{"formula": "Ba3ICl5", "case": "2D sheet", "xc": "HSE06@PBE", "calculated band gap [eV]": 5.9}
{"formula": "GaBN2", "sg": "P3m1, #156", "case": "under biaxial strain of -0.8% in the (0001) plane", "xc": "HSE06@PBE", "calculated band gap [eV]": 4.3}
{"formula": "GeBi2Sb2Te7", "sg": "P3m1, #156", "xc": "HSE06@PBE", "remark": "doubtful: the step to a band edge, which was taken from another method's bands, may not hold here", "calculated band gap [eV]": 0.5}
{"formula": "InGaP2", "sg": "P3m1", "case": "+4.5% biaxial strain in the (0001) plane", "xc": "r²SCAN", "calculated band gap [eV]": 0.6, "measured": "unstrained InGaP2 (alloy, F-43m): band gap 1.9 eV (295 K)"}